Simulation summary

Task: estimate the r2SCAN0 result for Al3 As1 N1 P1 (space group Imm2) (at 5 GPa).
Answer: calculated bandgap 2.25 eV

Task: estimate the DFT (PBEsol) result for Al2 Ga1 N3 (space group I4/mmm) (at 10 GPa).
Answer: lowest optical phonon frequency at Γ (imaginary shown as negative) 210.8 1/cm, lattice thermal conductivity at 300 K, averaged over x, y and z 38.55 W m⁻¹ K⁻¹, 300 K lattice thermal conductivity (LTC) transverse to the c axis 43.32 W m⁻¹ K⁻¹ and directionally averaged lattice thermal conductivity at 300 K without isotope scattering 38.90 W m⁻¹ K⁻¹

Task: estimate the TASK result for Hf2SSe3 (space group P-1) (on the lattice of Ti2SSe3).
Answer: calculated min. direct gap 0.291 eV
In the lab, unstrained Hf2SSe3 (alloy, P-3m1) shows a band gap of 1.35 eV (300 K, optical absorption edge).

Task: estimate the PET-OMat-S (machine-learned potential) result for ordered Al0.25In0.75P0.5As0.25Sb0.25 (space group P1).
Answer: volume per atom 27.8 Å³/atom

Task: estimate the r2SCAN+D3(BJ) result for InGeS3 (space group C2/m) (-2% biaxial strain in the (001) plane).
Answer: lowest optical phonon frequency at Γ (imaginary shown as negative) 29.80 1/cm

Task: estimate the HSE06 hybrid DFT result for Mn2AlPb (space group I4mm) (on the lattice of Mn2AlGe).
Answer: lowest optical phonon frequency at Γ (imaginary shown as negative) 85.71 1/cm

Q: What does DFT (PBEsol) give for HgZn5Te6 (space group P3m1) (remark: without LO-TO splitting)?
A: The highest Γ-point phonon frequency is 198 1/cm.

Task: estimate the HSEsol result for ordered Hf0.5Zr1.5In (space group P-3m1).
Answer: lowest optical phonon frequency at Γ (imaginary shown as negative) 74.45 1/cm

Task: estimate the HSE06 hybrid DFT result for Fe2Co3Sn (space group P-3m1).
Answer: B0 162 GPa

Q: What does rVV10 give for Mo1 S4 Sn1 (space group Amm2) (remark: without LO-TO splitting)?
A: The highest Γ-point phonon frequency is 362 1/cm.

Q: What does SevenNet-l3i5+D3(BJ) (machine-learned potential) give for SeS2 (space group P1) (remark: without LO-TO splitting)?
A: The highest Γ-point phonon frequency is 461 1/cm.

Task: estimate the DFT (PBEsol) result for Ag1 La2 Rh2 (space group P2/m) (+2.4% biaxial strain in the (001) plane, other dimensions held) (remark: doubtful: it relaxed to a cell whose proportions differ from the given one's by over 8%; without LO-TO splitting).
Answer: highest Γ-point phonon frequency 160 1/cm

Task: estimate the SevenNet-0 (machine-learned potential) result for CaNi2Sn2O7 (space group I4/mmm) (remark: not the ground state).
Answer: lowest optical phonon frequency at Γ (imaginary shown as negative) -133.7 1/cm

Task: estimate the PET-MAD-S 1.6 (machine-learned potential) result for As1 Ga2 P1 Se6 Te2 (space group P1) (remark: doubtful: it relaxed to a cell whose proportions differ from the given one's by over 8%).
Answer: formation energy -0.26 eV per atom

Task: estimate the r2SCAN meta-GGA result for Bi4 Mg5 Sr1 (space group P-3m1).
Answer: hole eff. mass (directional harmonic avg.) 0.114 mₑ

Q: What does mBEEF give for AgCuZnAl (space group F-43m)?
A: The calculated bandgap is 0.00 eV.

Task: estimate the r2SCAN meta-GGA result for CoMo3 (space group Immm) (+1% uniaxial strain along [001], other dimensions held).
Answer: mean nearest-neighbour distance 2.658 Å, minimum first-shell coordination distance d_min of Co 2.678 Å and longest Co bond length in the first coordination shell 3.140 Å

Q: What does DFT (PBEsol) give for LaYV2O8 (space group I-4m2) (at 3 GPa)?
A: The static k value is 11.8.

Task: estimate the DFT (PBEsol) result for Ru2 V1 Zr1 (space group P4/mmm).
Answer: lowest optical phonon frequency at Γ (imaginary shown as negative) 99.75 1/cm

Task: estimate the AM05 result for C2 In1 Mg1 Ti4 (space group P-6m2).
Answer: N(E) within ~0.2 eV of EF 0.604 states/eV per atom

Q: What does optPBE-vdW give for Cd1 Pb5 Se6 (space group C2/m)?
A: The formation energy is -0.58 eV per atom.

Q: What does AM05 give for Ag1 Br1 K2 O1 (space group P4/mmm)?
A: The calculated min. direct gap is 2.524 eV.

Q: What does PBEsol on HSE06 bands with spin–orbit coupling give for ordered Mg0.25Zn0.75S (space group P-43m) (-3% biaxial strain in the (001) plane)?
A: The directionally averaged electron mobility at 300 K is 386.9 cm2/V·s, the mean μe in the strained plane at 300 K is 383.2 cm2/V·s, the μe,⊥(300 K) along the strain-plane normal is 394.3 cm2/V·s, the μp at 300 K (isotropic average) is 44.22 cm2/V·s, the μp (∥ strained plane, avg., 300 K) is 46.15 cm2/V·s and the hole mobility μh normal to the plane of strain at 300 K is 40.34 cm2/V·s.

Task: estimate the HSE06 hybrid DFT result for SnSi9 (space group I-4) (on the lattice of GeSi9).
Answer: calculated min. direct gap 1.757 eV